DFT results

## B2 AlCo
vdW-DF-cx results
volume: 11.3 Å³ per atom

## BMg3N3 (No. 123), (001) biaxial strain, ε = +1%
DFT (LDA) results
volume: 10.5 Å³ per atom
expt.: unstrained BMg3N3 (P63/mmc): volume = 12.46 Å³/atom (diffraction)

## GeO8Sn3 (No. 71), (001) biaxial strain, ε = -2.4%
HSE06+BSE results
reflectance at 589 nm: 10.72 %
refractive index at 589 nm: 1.974

## Ge4NiOsY2 (No. 38)
hybrid DFT (HSE06) results
theoretical band gap: 0.00 eV